First-principles data

rhombohedral Ti<sub>5</sub>C<sub>2</sub>N<sub>3</sub> (space group No. 166), -3% biaxial strain parallel to (0001)
functional: PBEsol
unit-cell edge length a: 2.909 Å
length of lattice vector c: 37.43 Å
D<sub>calc</sub>: 5.548 g/cc
average nearest-neighbor distance ⟨d<sub>NN</sub>⟩: 2.085 Å
shortest Ti–neighbor distance in the first coordination shell: 2.076 Å
maximum first-shell Ti–neighbour separation r<sub>max</sub>: 2.106 Å

monoclinic ordered Mg<sub>0.25</sub>Cd<sub>0.25</sub>Zn<sub>0.5</sub>Te (space group No. 8)
functional: PBEsol
unit-cell edge length a: 16.35 Å
cell parameter along the b axis: 4.416 Å
length of lattice vector c: 7.691 Å
D<sub>calc</sub>: 5.237 g/cc
average nearest-neighbor distance ⟨d<sub>NN</sub>⟩: 2.675 Å
conventional unit cell angle β: 117.3 degrees

AlB2-type HfB<sub>2</sub> (space group No. 191), uniaxial strain ε = -3% along [0001]
functional: PBEsol
unit-cell edge length a: 3.146 Å
length of lattice vector c: 3.346 Å
D<sub>calc</sub>: 11.59 g/cc
average nearest-neighbor distance ⟨d<sub>NN</sub>⟩: 2.034 Å
shortest B–neighbor distance in the first coordination shell: 1.816 Å
maximum first-shell B–neighbour separation r<sub>max</sub>: 1.816 Å
experimental value: unstrained HfB2 (AlB2 type, P6/mmm): density = 11.2 g/cm³ (X-ray density); unstrained HfB2 (hexagonal, P6/mmm): a = 3.141 Å

monoclinic VSnS<sub>4</sub> (space group No. 10)
functional: PBE+D3(BJ)
unit-cell edge length a: 5.419 Å
cell parameter along the b axis: 3.441 Å
length of lattice vector c: 6.268 Å
D<sub>calc</sub>: 4.232 g/cc
average nearest-neighbor distance ⟨d<sub>NN</sub>⟩: 2.407 Å
conventional unit cell angle β: 90.78 degrees

orthorhombic VNbO<sub>4</sub> (space group No. 65), uniaxial strain ε = -4.5% along [100]
functional: PBEsol
unit-cell edge length a: 6.272 Å
cell parameter along the b axis: 6.600 Å
length of lattice vector c: 3.052 Å
D<sub>calc</sub>: 5.463 g/cc
average nearest-neighbor distance ⟨d<sub>NN</sub>⟩: 1.953 Å
shortest O–neighbor distance in the first coordination shell: 1.939 Å

rhombohedral BaSrLaRuO<sub>6</sub> (space group No. 146)
functional: PBE
unit-cell edge length a: 6.107 Å
length of lattice vector c: 14.47 Å
D<sub>calc</sub>: 5.977 g/cc
average nearest-neighbor distance ⟨d<sub>NN</sub>⟩: 2.153 Å
shortest Ba–neighbor distance in the first coordination shell: 2.698 Å
maximum first-shell Ba–neighbour separation r<sub>max</sub>: 3.103 Å

trigonal Ba<sub>6</sub>IrMn<sub>5</sub>O<sub>18</sub> (space group No. 156)
functional: PBE+U
unit-cell edge length a: 5.754 Å
length of lattice vector c: 14.15 Å

2H-WSe2 (space group P63/mmc), -1.5% biaxial strain in the (0001) plane
functional: PBE+D3(BJ)
unit-cell edge length a: 3.232 Å
length of lattice vector c: 12.87 Å
D<sub>calc</sub>: 9.755 g/cc
average nearest-neighbor distance ⟨d<sub>NN</sub>⟩: 2.528 Å
shortest Se–neighbor distance in the first coordination shell: 2.528 Å
maximum first-shell Se–neighbour separation r<sub>max</sub>: 2.528 Å
experimental value: unstrained WSe2 (2H, P63/mmc): a = 3.282, c = 12.937 Å; unstrained WSe2 (P63/mmc): density = 9.2 g/cm³

MgZn2O3 (space group Imm2), +3% biaxial strain in the (001) plane
functional: PBE
unit-cell edge length a: 3.376 Å
cell parameter along the b axis: 10.09 Å
length of lattice vector c: 4.384 Å
D<sub>calc</sub>: 4.515 g/cc
average nearest-neighbor distance ⟨d<sub>NN</sub>⟩: 2.001 Å
shortest Mg–neighbor distance in the first coordination shell: 1.993 Å

hexagonal ordered W<sub>0.5</sub>Mo<sub>0.5</sub>Te<sub>2</sub> (space group No. 187), +1.6% biaxial strain parallel to (0001)
functional: rev-vdW-DF2
unit-cell edge length a: 3.607 Å
length of lattice vector c: 13.99 Å
D<sub>calc</sub>: 8.328 g/cc
average nearest-neighbor distance ⟨d<sub>NN</sub>⟩: 2.751 Å
shortest Mo–neighbor distance in the first coordination shell: 2.749 Å
maximum first-shell Mo–neighbour separation r<sub>max</sub>: 2.749 Å

trigonal GeHg<sub>2</sub>SnO<sub>5</sub> (space group No. 156), P = 4.5 GPa
functional: r2SCAN+D3(BJ)
unit-cell edge length a: 3.031 Å
length of lattice vector c: 15.18 Å
D<sub>calc</sub>: 9.247 g/cc
average nearest-neighbor distance ⟨d<sub>NN</sub>⟩: 2.135 Å
shortest O–neighbor distance in the first coordination shell: 1.962 Å
maximum first-shell O–neighbour separation r<sub>max</sub>: 2.397 Å

monoclinic AlTaO<sub>4</sub> (space group No. 12), uniaxial strain ε = +1.5% along [010]
functional: PBE
unit-cell edge length a: 12.20 Å
cell parameter along the b axis: 3.869 Å
length of lattice vector c: 6.495 Å
D<sub>calc</sub>: 6.179 g/cc
average nearest-neighbor distance ⟨d<sub>NN</sub>⟩: 1.883 Å
shortest Al–neighbor distance in the first coordination shell: 1.832 Å
experimental value: AlTaO4 (C2/m): a = 12.135, b = 3.776, c = 6.449 Å (database entry for the structure in Z. Anorg. Allg. Chem. 596, on the paper's own axes); unstrained AlTaO4 (alumotantite, Pbcn): density = 7.47 g/cm³

Li2MnGe2 (space group Imma)
functional: PBE
unit-cell edge length a: 4.126 Å
cell parameter along the b axis: 4.141 Å
length of lattice vector c: 18.98 Å

tetragonal Ca<sub>2</sub>CrMoO<sub>8</sub> (space group No. 119)
functional: r2SCAN
remark: doubtful
unit-cell edge length a: 7.318 Å
length of lattice vector c: 6.447 Å
D<sub>calc</sub>: 3.425 g/cc
average nearest-neighbor distance ⟨d<sub>NN</sub>⟩: 1.823 Å

MoReSe<sub>3</sub>S, sheet, -1.2% uniaxial strain along the shortest lattice vector
functional: PBEsol
unit-cell edge length a: 6.245 Å
cell parameter along the b axis: 11.18 Å
average nearest-neighbor distance ⟨d<sub>NN</sub>⟩: 2.455 Å
geometric thickness (center to center of the outermost atoms): 3.619 Å
shortest Se–neighbor distance in the first coordination shell: 2.493 Å
maximum first-shell Se–neighbour separation r<sub>max</sub>: 2.578 Å

monoclinic ZrNb<sub>7</sub>N<sub>8</sub> (space group No. 12)
functional: PBE
unit-cell edge length a: 20.74 Å
cell parameter along the b axis: 3.115 Å
length of lattice vector c: 5.465 Å
D<sub>calc</sub>: 8.079 g/cc
average nearest-neighbor distance ⟨d<sub>NN</sub>⟩: 2.199 Å
conventional unit cell angle β: 96.33 degrees